First-principles data

When D019 Ti₃Al ((112̄0) plane strained biaxially by +1%) is calculated with r2SCAN+D3(BJ)-ATM, the volume is 17 Å³ per atom. In the lab, unstrained Ti3Al (P63/mmc) shows a volume of 16.72 Å³/atom (300 K, diffraction).

We ran HSE06 on La₂Sc₂HfZrPt₄ (C222) and found that its volume is 23 Å³ per atom.

When Rb2Ag2HfSe4 (C222) is calculated with r2SCAN, the volume is 30 Å³ per atom.

We ran r2SCAN on Hf₂Ti₂In (Pmmm) ((001) plane strained biaxially by +2%) and found that its volume is 21 Å³ per atom.

We ran PBEsol on Pd₂Te₃ (R3̄) and found that its volume is 23 Å³ per atom.

We ran SevenNet-l3i5 (machine-learned potential) on Hf₅MoCo₄ (P4/mmm) and found that its volume is 16 Å³ per atom.

We ran PET-OMAD-S (machine-learned potential) on NbGeO4 (Cmmm) and found that its volume is 11 Å³ per atom.

When TaMoCo₅Ru (P4/mmm) is calculated with PBEsol, the volume is 12 Å³ per atom.

We ran Stillinger-Weber (force field) on Cd₅ZnS₅Te (P3m1) and found that its volume is 25 Å³ per atom.

When Zn₄S₂SeTe (I4̄2m) is calculated with PET-MAD-S 1.6 (machine-learned potential), the volume is 22 Å³ per atom.

When Ta5Cr4Mo (P4/mmm) is calculated with PBEsol, the volume is 15 Å³ per atom.

We ran PBEsol on Ti₅In₄Ga (P4/mmm) (-3% [110] uniaxial strain) and found that its volume is 18 Å³ per atom.

When Rb₂Sn₃Te₅ (C2/m) is calculated with PBEsol, the volume is 38 Å³ per atom.

When Bi₃Sb₂Se₂ (C2/m) is calculated with r2SCAN, the volume is 32 Å³ per atom.

We ran PBEsol on SnCN₂ (R3̄m) and found that its volume is 16 Å³ per atom.

When HBr phase III (Cmc2₁) is calculated with r2SCAN+D3(BJ) (remark: doubtful), the volume is 22 Å³ per atom. Measurements on HBr (Cmc21) find a volume of 23.36 Å³/atom (diffraction).

We ran PBEsol on NbCo₄Pt (F4̄3m) ((001) plane strained biaxially by +1.5%) and found that its volume is 12 Å³ per atom.

When Hf₃Ti₃Ni₄Zn₂ (I4mm) (ordering with I4mm symmetry, 78% of pairs unlike) is calculated with PET-OMat-S (machine-learned potential), the volume is 15 Å³ per atom.

When Li₄Ag (I4/m) is calculated with r2SCAN, the volume is 17 Å³ per atom.

When Zn₅SeTe₄ (Cm) (+1% [001] uniaxial strain) is calculated with PBEsol, the volume is 27 Å³ per atom.

When Rh₇Ag (Fm3̄m) is calculated with MACE-MPA-0 (machine-learned potential), the volume is 14 Å³ per atom.

When Nb2GaC MAX phase (P63/mmc) is calculated with PET-OMat-S (machine-learned potential), the volume is 15 Å³ per atom.

When C₁₄H₁₄N₄O₆ (P1̄) (+1.2% [010] uniaxial strain) is calculated with rVV10, the volume is 9 Å³ per atom. Experimentally, unstrained C14H14N4O6 (P-1) has a volume of 8.87 Å³/atom (100 K, diffraction).

When Zn3Ge (P63/mmc) is calculated with PBEsol, the volume is 16 Å³ per atom.

We ran PBEsol on Cu₂Ga₄AsPSe₄ (C222) and found that its volume is 21 Å³ per atom.

We ran SevenNet-l3i5 (machine-learned potential) on LuNi₂ Laves phase (Fd3̄m) and found that its volume is 15 Å³ per atom. Experimentally, it has a volume of 14.81 Å³/atom (diffraction).

We ran r2SCAN on Ta3Rh5 (Cmmm) (+1.2% biaxial strain in the (010) plane) and found that its volume is 15 Å³ per atom.

When YAsS (Pnma) is calculated with PBE0, the volume is 21 Å³ per atom.

When C₂H₇ClN₄O₅ (P2₁/c) (at 2 gigapascals) is calculated with LDA, the volume is 8 Å³ per atom.

We ran r2SCAN on BeCd₃S₄ (I4̄2m) (+2% [110] uniaxial strain) and found that its volume is 22 Å³ per atom.

We ran r2SCAN on Ag7In3 (C2/m) and found that its volume is 19 Å³ per atom.

We ran r2SCAN on SrPdBr₆ (R3̄m) and found that its volume is 34 Å³ per atom.